Calculated properties

Compound & Space group & Case & observed & Theory & Remark & Calculated band gap [eV] \\
\hline
AlGa$_3$N$_4$ & P3m1, no. 156 & +1.6% uniaxial strain along [0001] & AlGa3N4 (alloy, P63mc): band gap 3.95 eV (film, 106 nm, 300 K, spectroscopic ellipsometry) & DFT (PBEsol) & - & 2.16 \\
aluminum monoselenide & - & atomically thin sheet, +1.5% uniaxial strain along a shortest lattice vector, other dimensions held & - & DFT (LDA) & - & 1.56 \\
MoW$_3$S$_4$Se$_4$ & Cm, no. 8 & +4.5% shear strain between [001] and [010] & - & DFT (PBEsol) & - & 0.72 \\
ZnMgO$_2$ & P3m1, no. 156 & - & Mg0.5Zn0.5O (alloy): band gap 4.5 eV (film) & HSEsol & - & 3.42 \\
Ga2AlP3 & P63mc & - & - & HSE06@PBE & - & 2.15 \\
NaNb4O5F & P4/mmm & - & - & AM05 & - & 0.00 \\
β-silicon nitride & - & started as P63 & Si3N4 (amorphous): band gap 5.0 eV (stoichiometric) & hybrid DFT (HSE06) & - & 5.71 \\
gallium antimonide & - & - & band gap 0.67 eV & r²SCAN+SOC & - & 0.25 \\
aluminum arsenide & - & +0.8% biaxial strain in the (110) plane & unstrained AlAs (zinc blende, F-43m): band gap 2.1 eV (photoresponse of surface barrier contact) & PBE0@PBE & - & 2.67 \\
LiNbO3-type zinc metagermanate & R3c, no. 161 & +1% biaxial strain in the (0001) plane & - & HSE06@PBE & - & 3.37 \\
AuSbSe$_2$ & P3m1, no. 156 & - & - & SCAN & - & 0.00 \\
NiPtFeMn & Pmmm, no. 47 & +6.75% shear strain between [100] and [010] & - & DFT (LDA) & - & 0.00 \\
PdPtSi$_2$ & P2$_1$/m, no. 11 & -1% biaxial strain in the (001) plane & - & DFT (PBE) & - & 0.00 \\
Al$_7$InN$_8$ & P3m1, no. 156 & on the lattice of GaAl7N8 & - & HSE06@PBE & - & 2.62 \\
Hg$_6$CdCaS$_8$ & P-42m, no. 111 & at 8 GPa & - & HSE06@PBE & - & 1.26 \\
Mo$_2$TaGeSi$_5$ & Cm, no. 8 & - & - & revTPSS & - & 0.00 \\
Zn$_6$B$_2$C$_3$O$_3$ & Pmm2, no. 25 & at 3 GPa & - & DFT (PBE) & - & 0.00 \\
CdMg4S5 & R3m & - & - & BLYP & - & 2.27 \\
CdZnSe2 & P3m1 & - & CdZnSe2 (alloy, F-43m): band gap 2.1 eV (experimental value quoted from Adachi's 2009 compilation) & DFT (LDA) & - & 0.75 \\
CdI2-type vanadium ditelluride & - & - & - & hybrid DFT (HSE06) & - & 0.00 \\
FeAs2 & Pnnm & - & band gap 0.2 eV (marcasite/loellingite type, 300 to 550 K, thermal gap, from slope Eg/2kT, resistivity vs temperature) & GW (G0W0 from PBE) & - & 0.45 \\
antiperovskite AlTi$_3$N & - & +0.75% biaxial strain in the (001) plane & - & HSE03 & - & 0.00 \\
PbTi2SnO6 & P4/mmm & at 4.5 GPa & - & DFT (PBE) & - & 1.23 \\
ZnCoTe$_2$ & P-4m2, no. 115 & -1.5% biaxial strain in the (001) plane & - & B3LYP & doubtful: the step to a band edge, which was taken from another method's bands, may not hold here & 2.06 \\
hafnium oxide & P4$_2$/nmc, no. 137 & -2% biaxial strain in the (001) plane & HfO2 (phase not stated): band gap 6.0 eV (gate oxide) & rSCAN & - & 5.30 \\
Ga6SbAs5 & P3m1 & +4.5% biaxial strain in the (11-20) plane & - & MS2 & - & 0.00 \\
ZrHfSi$_2$O$_8$ & I-4m2, no. 119 & - & - & PBE+U & - & 4.51 \\
B$_2$NP & R3m, no. 160 & Pm order with 50% unlike pairs & - & HSEsol & - & 1.05 \\
Mg$_2$GePBr$_3$ & P4/mmm, no. 123 & - & - & DFT (PBEsol) & - & 0.00 \\
bismuth niobate & Cmmm, no. 65 & - & BiNbO4 (phase not stated): band gap 3.5 eV & DFT (PBE) & - & 1.40 \\
SnHf$_2$Sr$_3$O$_9$ & P4/mmm, no. 123 & +1.8% shear strain between [110] and [001] & - & DFT (PBE) & - & 2.75 \\
Sr3CoFe2O6 & P4/mmm & - & - & DFT (PBEsol) & - & 0.00 \\